{"formula": "InAl5Sb6", "sg": "#156", "xc": "DFT (PBEsol)", "average volume per atom [Å^3/atom]": 30}
{"formula": "CdInGaTe4", "sg": "#16", "xc": "DFT (PBEsol)", "remark": "doubtful", "mean high-frequency relative permittivity": 10.85, "mean long-wavelength refractive index": 3.294}
{"formula": "open-framework Si (Si24)", "case": "(100) plane strained biaxially by +3%, remaining dimensions unchanged", "measured": "unstrained Si (Fd-3m): hole mass 0.49 m_e (300 K)", "xc": "r2SCAN+rVV10", "direction-averaged hole mass mh (harmonic mean) [m0]": 0.294, "ΔE vs. the undeformed cell [meV/atom]": 25.81, "mean in-plane stress σ∥ (positive = tensile) [GPa]": 5.937}
{"formula": "Cs2ThF6", "sg": "#189", "xc": "DFT (r2SCAN)", "average volume per atom [Å^3/atom]": 19}
{"formula": "TaTi3Zn2Si2", "sg": "Fmm2", "xc": "PET-MAD-S 1.6 (machine-learned potential)", "average volume per atom [Å^3/atom]": 15}
{"formula": "ordered TiSi0.75Ge0.25", "sg": "#69", "xc": "DFT-LDA", "DOS near EF (about ±0.4 eV) [states/eV per atom]": 0.646}
{"formula": "CoPtNi", "sg": "#44", "xc": "CHGNet 0.3.0 (machine-learned potential)", "average volume per atom [Å^3/atom]": 13}
{"formula": "orthorhombic RuTe2", "case": "uniaxial strain ∥ [100]: +1.2%", "measured": "unstrained RuTe2 (Pa-3): highest zone-centre phonon 247 cm⁻¹ (single crystal, 80 K, far-infrared reflectance peak)", "xc": "DFT (PBE)", "remark": "without LO-TO splitting", "ω_max(Γ) [cm⁻¹]": 230}